Simulation summary

1. Cs3K3CaI8 in R-3m: r2SCAN+rVV10 calculated SOC-corrected minimum direct gap 4.15 eV
2. orthorhombic Na5BiTe4 in Immm: r2SCAN+rVV10 calculated SOC-corrected minimum direct gap 1.11 eV
3. Bi2In4S9 in P-3c1: r²SCAN calculated SOC-corrected minimum direct gap 1.56 eV
4. Tl2SbOF5 in I4mm: r2SCAN+rVV10 calculated SOC-corrected minimum direct gap 3.25 eV
5. monoclinic SrHI2 in C2/m: r2SCAN+rVV10 calculated SOC-corrected minimum direct gap 4.27 eV
6. CsHg2S2Br in Pmmn: r2SCAN+rVV10 calculated SOC-corrected minimum direct gap 2.76 eV
7. monoclinic Ac2AuAs2O in C2/m: r²SCAN calculated SOC-corrected minimum direct gap 0.37 eV
8. rhombohedral CsIrS2 in R-3m: r²SCAN calculated SOC-corrected minimum direct gap 1.66 eV
9. monoclinic CsTlWS4 in P21/m: r2SCAN+rVV10 calculated SOC-corrected minimum direct gap 2.21 eV
10. cubic Sr2LaSbO6 in Fm-3m: r²SCAN calculated SOC-corrected minimum direct gap 4.29 eV
11. monoclinic Cs2CdBiH in P21/m: r2SCAN+rVV10 calculated SOC-corrected minimum direct gap 1.12 eV
12. orthorhombic K2SbO2(PO4) in Pnma: r²SCAN calculated SOC-corrected minimum direct gap 3.52 eV
13. KGe3SbO9 in P-6c2: r²SCAN calculated SOC-corrected minimum direct gap 3.68 eV
14. monoclinic Li2CaHfSe4 in P2/m: r²SCAN calculated SOC-corrected minimum direct gap 1.02 eV
15. orthorhombic CaSnN2 in Pna21: r²SCAN calculated SOC-corrected minimum direct gap 1.80 eV; vs measured: CaSnN2 (R-3m): band gap = 2.3 eV (UV-vis diffuse reflectance)
16. monoclinic RbLiPbO3 in P21/m: r²SCAN calculated SOC-corrected minimum direct gap 1.89 eV
17. tetragonal ZnAl2Te4 in P-42m: r2SCAN+rVV10 calculated SOC-corrected minimum direct gap 1.68 eV
18. Rb2Sb4S7 in P-1: r2SCAN+rVV10 calculated SOC-corrected minimum direct gap 2.22 eV
19. monoclinic Sr4BiSe2I in P2/m: r2SCAN+rVV10 calculated SOC-corrected minimum direct gap 0.09 eV
20. trigonal CaTiWO6 in P-31c: r²SCAN calculated SOC-corrected minimum direct gap 3.71 eV
21. CsTl2In3I6 in C2/m: r2SCAN+rVV10 calculated SOC-corrected minimum direct gap 1.96 eV
22. Rb2Ca2BiAs in P4mm: r2SCAN+rVV10 calculated SOC-corrected minimum direct gap 1.10 eV
23. CsI2 in C2/m: r2SCAN+rVV10 calculated SOC-corrected minimum direct gap 1.59 eV
24. trigonal CsLi2AcBi2 in P-3m1: r2SCAN+rVV10 calculated SOC-corrected minimum direct gap 0.52 eV
25. C14H14Br4Hg2S2 in C2/c: r2SCAN+rVV10 calculated SOC-corrected minimum direct gap 2.97 eV
26. orthorhombic CsTl2MgF5 in Immm: r²SCAN calculated SOC-corrected minimum direct gap 4.06 eV
27. trigonal AcAlMoO6 in P312: r²SCAN calculated SOC-corrected minimum direct gap 2.45 eV
28. monoclinic Ga2Sn3Br8 in C2/m: r2SCAN+rVV10 calculated SOC-corrected minimum direct gap 1.91 eV
29. tetragonal RaSe3 in P-421m: r2SCAN+rVV10 calculated SOC-corrected minimum direct gap 1.35 eV
30. BaZnSbH in P3m1: r²SCAN calculated SOC-corrected minimum direct gap 1.42 eV
31. monoclinic Ag(NH3)I in P21/m: r2SCAN+rVV10 calculated SOC-corrected minimum direct gap 2.50 eV
32. Ba2AlSn2F11 in P32: r²SCAN calculated SOC-corrected minimum direct gap 4.59 eV